According to r²SCAN, cubic LiSc₂Pt [Fm3̄m, No. 225] has a lattice constant a of 6.587 Å, a density of 6.785 g/cm³ and a mean distance to the nearest neighbour of 2.852 Å.
According to DFT-LDA, monoclinic Ti₃Cr₃S [Cm, No. 8] (+0.8% isotropic strain within the (010) plane) has a density of states within about 0.2 eV of the Fermi level of 0.775 states/eV per atom, an energy relative to the unstrained cell of 1.421 meV/atom and a mean in-plane stress, positive in tension of 2.226 GPa.
At the r²SCAN level, cubic ordered Al₀.₇₅In₀.₂₅N [P4̄3m, No. 215] (atomic ordering with P4̄3m symmetry) shows a volume of 11.6 Å³/atom.
At the AM05 level, cubic YAu₂Tl [Fm3̄m, No. 225] shows a volume of 21.0 Å³/atom.
According to GGA-PBEsol, K6Si2O7 [P21/c] has a theoretical smallest direct gap of 3.675 eV.
According to MS2, cubic ordered Si₀.₅Sn₀.₅ [Fm3̄m, No. 225] (remark: doubtful: it includes the strain energy of another functional's geometry) has a formation energy of 0.43 eV/atom.
In experiments on Ag (Fm-3m), the C44 is 46 GPa (fcc, single crystal), the Poisson's ratio is 0.38 (fcc), the longitudinal speed of sound is 3.6 km/s (isotropic), the transverse speed of sound is 1610 m/s (298 K) and the Debye temperature is 225 K (compiled low-temperature limit). At the GGA-PBEsol level, Ag shows an elastic constant C44 of 53.89 GPa, a Poisson's ratio (Hill average) of 0.364, a longitudinal speed of sound in a polycrystal of 3.932 km/s, a transverse speed of sound in a polycrystal of 1.816 km/s and an elastic Debye temperature of 238.3 K.
At the rev-vdW-DF2 level, Os [P63/mmc] (remark: without LO-TO splitting) shows a highest zone-center phonon of 222 cm-1.
At the PET-MAD-S 1.6 (machine-learned potential) level, NbW2Mo [Pm] (+0.75% uniaxial strain along [100]) shows an energy relative to the unstrained cell of 0.666 meV/atom and a uniaxial stress, positive in tension of 1.715 GPa.
According to GGA-PBEsol, tetragonal BaCdW₂O₈ [I4̄, No. 82] has a formation energy of -2.22 eV/atom.
According to PW91, ScGaN2 [R-3m] has a formation energy of -0.96 eV/atom.
At the r²SCAN level, orthorhombic Ag₅CdGe₂ [Pmm2, No. 25] shows a density of states within about 0.2 eV of the Fermi level of 0.250 states/eV per atom.
According to GGA-PBEsol, tetragonal MnPtNi₆ [P4/mmm, No. 123] has a density of 11.12 g/cm³, a mean distance to the nearest neighbour of 2.486 Å, a lattice constant a of 3.552 Å, a lattice constant c of 7.124 Å and a mean distance from the Mn site to its 12 nearest neighbours of 2.489 Å.
According to r2SCAN+D3(BJ), Al2SeS [P-6m2] (remark: doubtful: it includes the strain energy of another functional's geometry) has a formation energy of -0.93 eV/atom.
According to PET-OMat-S (machine-learned potential), monoclinic GaAl₂N₂P [P2₁, No. 4] has a formation energy of -0.80 eV/atom.
According to r²SCAN, tetragonal PbOS [P4/nmm, No. 129] has a density of states within about 0.2 eV of the Fermi level of 0.682 states/eV per atom.